First-principles data

When Au2 Ga2 S1 Se3 (Pm) (lattice parameters set to Au₂Al₂Se₃S values) is calculated with HSE06+D3 (remark: without LO-TO splitting), the highest zone-center phonon frequency is 364 cm⁻¹.

When Be2 F3 I1 (Cm) is calculated with r2SCAN+D3(BJ), the volume is 19 Å³ per atom.

We ran BEEF-vdW on O3 Sb1 Sr1 (R3̄) and found that its volume is 15 Å³ per atom.

We ran hybrid DFT (HSE06) on Be1 Sb2 Si1 (I4̄2d) and found that its calculated band gap is 0.9 eV.

We ran hybrid DFT (HSE06) on BiSb3O8 (C2) (+3% biaxial strain in the (001) plane, other dimensions held) and found that its calculated smallest direct gap is 3.532 eV.

We ran hybrid DFT (HSE06) on germanium(IV) oxide (GeO₂) (I4/m) and found that its calculated band gap is 5.0 eV. Experimentally, GeO2 (amorphous) has an optical gap of 5.63 eV.

We ran DFT (r2SCAN) on Hf1 O8 Sn3 (P4̄m2) (uniaxial [001] strain of -0.5%) and found that its volume is 14 Å³ per atom.

We ran PET-MAD-S 1.6 (machine-learned potential) on C2 P1 Zr3 (P6₃/mmc) and found that its lowest optical phonon at the zone centre (negative if imaginary) is 80.02 cm⁻¹.

We ran DFT (PBEsol) on Au3 Zn2 (I4/mmm) and found that its bulk modulus is 150 GPa.

When GaAl2P2As (P3m1) is calculated with DFT (r2SCAN), the volume is 21 Å³ per atom.

We ran r2SCAN+D3(BJ) on Br1 Cl3 Cs2 I2 Sn1 (Fmm2) and found that its calculated band gap is 1.4 eV.

We ran PET-MAD-S 1.6 (machine-learned potential) on Ni1 Sn1 (P2₁3) and found that its volume is 16 Å³ per atom. Experiment gives Ni1 Sn1 (P63/mmc) a volume of 18.18 Å³/atom (diffraction).

When Cd1 Hg4 Se2 Te3 (I4̄m2) is calculated with DFT (r2SCAN) (remark: without LO-TO splitting), the highest zone-center phonon frequency is 156 cm⁻¹.

When Br6 Cd1 Ge1 Li2 (R3) is calculated with DFT (LDA) (remark: doubtful: it includes the strain energy of another functional's geometry), the formation energy is -1.3 eV per atom.

We ran N12-SX on Ga1 In4 P5 (I4̄) (uniaxial [100] strain of -1.5%) and found that its calculated smallest direct gap is 1.762 eV. Measurements on unstrained Ga0.2In0.8P (alloy, F-43m) find a band gap of 1.54 eV (single crystal, 300 K, direct, absorption).

We ran DFT (r2SCAN) on Al1 N2 Sc1 (Cmmm) and found that its calculated smallest direct gap is 1.415 eV.